Formula & Space group & System & Functional & Remark & Result & experiment \\
\hline
hexagonal Nb$_{2}$RhAl$_{3}$ & P6$_{3}$/mmc, #194 & - & DFT-r2SCAN & - & average volume per atom 15 Å³/atom & - \\
(100) tetragonal Y$_{2}$Sc$_{2}$CSb$_{2}$ surface & I4/mmm, #139 & thickness t = 6.7 Å & DFT-PBEsol & - & density of states N(E) averaged over approximately E$_{F}$ ± 0.2 eV 0.845 states/eV per atom & - \\
Heusler ScPd2In & Fm-3m & (110) surface, 9.2 Å film & WC & - & density of states N(E) averaged over approximately E$_{F}$ ± 0.2 eV 0.485 states/eV per atom & - \\
(11$\bar{2}$0) trigonal HgZn$_{2}$S$_{2}$Se surface & P3m1, #156 & thickness t = 4.0 Å & DFT-HSE06 & - & electron affinity χ 3.5 eV & - \\
(11$\bar{2}$0) trigonal BaAlSnH surface & P3m1, #156 & thickness t = 4.6 Å & DFT-HSE06 & - & VBM depth below vacuum 3.8 eV & - \\
triclinic Sc$_{6}$P$_{2}$Te$_{3}$S & P$\bar{1}$, #2 & substitutional As impurity at the P site, on 1 of 6 sublattice sites & PET-OMAD-S (machine-learned potential) & - & ΔE$_{sub}$ 0.4 eV & - \\
trigonal CeAl$_{2}$Ge$_{2}$ & P$\bar{3}$m1, #164 & - & DFT-PBEsol & - & density of states N(E) averaged over approximately E$_{F}$ ± 0.4 eV 1.749 states/eV per atom; spin polarization near the Fermi level 54.68 %; maximum atom-resolved spin moment 0.723 μB & - \\
hexagonal CaNi$_{3}$Al$_{2}$ & P6/mmm, #191 & substitutional Ba impurity at the Ca site, on 1 of 6 sublattice sites & rev-vdW-DF2 & doubtful: it includes the strain energy of another functional's geometry & ΔE$_{sub}$ 1.0 eV & - \\
(110) tetragonal Sc$_{3}$Pd$_{2}$Zn surface & P4/mmm, #123 & thickness t = 9.3 Å & PET-MAD-S 1.6 (machine-learned potential) & - & surface energy per unit area 1.3 J m-2 & - \\
Pt4AuSn & P21/m & (001) surface, 6.9 Å film & DFT-r2SCAN & - & density of states N(E) averaged over approximately E$_{F}$ ± 0.2 eV 0.886 states/eV per atom & - \\
rhombohedral Ti$_{3}$Ag$_{3}$S$_{8}$ & R$\bar{3}$m, #166 & neutral Ti self-interstitial, 28-atom supercell, referenced to the pure elements & DFT-r2SCAN & doubtful: the cells may differ in a second way, such as a distortion that only some of them made, so their differences needn't come from the stated change & formation energy E$_{f}$ -3.1 eV & - \\
tetragonal K$_{2}$CdSnS$_{4}$ & I$\bar{4}$, #82 & - & PET-OMAD-S (machine-learned potential) & without LO-TO splitting & ω$_{max}$(Γ) 346 cm⁻¹ & - \\
HfV2O7 & Pa-3 & Sb substituting for Hf, 1 in 4 & DFT-PBEsol & - & ΔE$_{sub}$ 7.4 eV & - \\
rhombohedral MgZnTi$_{2}$O$_{6}$ & R3, #146 & - & DFT-PBEsol & - & arithmetic mean of the Voigt and Reuss shear moduli 75.31 GPa; modulus of elasticity (Hill average) 198.4 GPa; excess enthalpy over a mechanical mixture of R$\bar{3}$ ZnTiO$_{3}$ and R$\bar{3}$ MgTiO$_{3}$ -2.457 meV atom⁻¹; Poisson's ratio (Voigt–Reuss–Hill average) 0.317; longitudinal wave velocity of the polycrystalline aggregate 7.846 km/s; polycrystalline transverse sound velocity 4.060 km/s & - \\
(10$\bar{1}$0) hexagonal MgLaCu$_{2}$ surface & P6$_{3}$/mmc, #194 & thickness t = 7.9 Å & SevenNet-0 (machine-learned potential) & - & surface energy per unit area 1.0 J m-2 & - \\
tetragonal PdZnIn$_{4}$ & P4/mmm, #123 & - & DFT-HSE06 & - & computed bandgap energy 0.0 eV & - \\
tetragonal Mg$_{6}$CuZn & I4/mmm, #139 & - & PET-MAD-S 1.6 (machine-learned potential) & - & elastic modulus C$_{44}$ 42.32 GPa; Poisson's ratio (Voigt–Reuss–Hill average) 0.283; longitudinal wave velocity of the polycrystalline aggregate 5.021 km/s; polycrystalline transverse sound velocity 2.764 km/s; Debye temperature from elastic constants 341.5 K & - \\
monoclinic Ag$_{2}$In$_{2}$GeO$_{6}$ & C2/m, #12 & - & DFT-r2SCAN & - & orientationally averaged effective hole mass (harmonic average) 1.694 mₑ & - \\
(110) tetragonal Sc$_{4}$PdIn$_{3}$ surface & P4/mmm, #123 & thickness t = 7.0 Å & DFT-r2SCAN & - & surface energy per unit area 1.1 J m-2 & - \\
gamma-Ti$_{3}$O$_{5}$ & - & - & r2SCAN+SOC & doubtful: a missing or small moment may come from starting with too little spin, or none & density of states N(E) averaged over approximately E$_{F}$ ± 0.4 eV 0.673 states/eV per atom & - \\
trigonal Sc$_{6}$Sn$_{2}$Si & P31m, #157 & substitutional Y impurity at the Sc site (12-fold site), on 1 of 18 sublattice sites & DFT-PBEsol & - & a-axis lattice constant 7.700 angstrom; c-axis lattice parameter 3.867 angstrom; average nearest-neighbor distance at the 12-coordinate dopant site 3.200 angstrom; volume change per atom 1.372 % & - \\
hexagonal TaSi$_{2}$ & - & - & HSEsol & - & elastic modulus C$_{33}$ 530.4 GPa; elastic modulus C$_{44}$ 157.8 GPa; Poisson's ratio (Voigt–Reuss–Hill average) 0.187; longitudinal wave velocity of the polycrystalline aggregate 6.817 km/s; polycrystalline transverse sound velocity 4.228 km/s; Debye temperature from elastic constants 573.7 K & C33 476.7 GPa (at room temperature, by resonant ultrasound spectroscopy), C44 143.7 GPa (resonant ultrasound spectroscopy), Poisson's ratio 0.19 (295 K, resonant ultrasound spectroscopy), Debye temperature 552 K (from elastic constants, resonant ultrasound) \\
BiSe2 & C2/m & - & HSE06+D3 & - & a-axis lattice constant 16.67 angstrom; b 4.159 angstrom; c-axis lattice parameter 12.18 angstrom; density ρ 7.281 g/cm3; nearest-neighbor distance averaged over all atoms 2.585 angstrom; conventional unit cell angle β 127.6 ° & - \\
(001) cubic Ca$_{3}$Ni$_{4}$In$_{4}$ surface & I$\bar{4}$3m, #217 & thickness t = 7.7 Å & DFT-PBEsol & - & surface energy per unit area 1.2 J m-2 & - \\
TiVO4 & Pmma & (100) surface, 5.7 Å film & DFT-HSE06 & doubtful & electron affinity χ 4.4 eV & - \\
hexagonal ScZrSe$_{3}$ & P$\bar{6}$c2, #188 & - & SCAN & - & density of states N(E) averaged over approximately E$_{F}$ ± 0.4 eV 0.278 states/eV per atom & - \\
Mg3Rh2Zn4 & C2/m & - & PET-OMat-S (machine-learned potential) & - & average volume per atom 15 Å³/atom & - \\
IrPtSn4 & P4/mmm & (101) surface, 11.1 Å film & BLYP & doubtful: it includes the strain energy of another functional's geometry & surface energy per unit area 0.3 J m-2 & - \\
(110) tetragonal FeCo$_{2}$Ni surface & P4mm, #99 & thickness t = 5.2 Å & PBEsol+DMFT & - & maximum long-time d-shell magnetic moment in the paramagnetic phase 2.613 μB; largest instantaneous d-electron local moment 2.804 μB & - \\
Zr5Ir3 & P63/mcm & Ti substituting for Zr (8-fold site), 1 in 20 & r2SCAN+SOC & - & ΔE$_{sub}$ -0.2 eV & - \\
AgNO3 & P21212 & Cd substituting for Ag, 1 in 8 & DFT-PBEsol & - & ΔE$_{sub}$ -0.3 eV & - \\
(100) monoclinic Mg$_{2}$Au$_{2}$Ag$_{3}$ surface & C2/m, #12 & thickness t = 8.8 Å & DFT-PBEsol & - & surface energy per unit area 1.2 J m-2 & - \\